First-principles data

ScCu4In3O8 in P2/m by r²SCAN → lattice constant a 5.699 Å, b-axis length 3.283 Å, unit-cell edge length c 11.50 Å
delafossite silver indium oxide in R-3m, As replacing In, substitution level 1/7 by r²SCAN → lattice constant a 3.274 Å, unit-cell edge length c 18.99 Å, average nearest-neighbor distance at the 6-coordinate dopant site 2.122 Å, ΔV_atom/V_atom -0.390 %
InS (indium(II) sulfide) in Pnnm by HSE06 → lattice constant a 4.889 Å, b-axis length 10.56 Å, unit-cell edge length c 3.957 Å; vs measured: a = 4.451, b = 10.65, c = 3.946 Å (orthorhombic, single crystal, 275 K, single-crystal X-ray diffraction, on the paper's own axes)
MnIr5 in Cmmm by PBEsol → lattice constant a 3.797 Å, b-axis length 11.36 Å, unit-cell edge length c 3.795 Å, mass per unit volume 20.62 g/cm^3, average distance from each atom to its closest neighbor 2.663 Å, separation of the closest pair of atoms 2.662 Å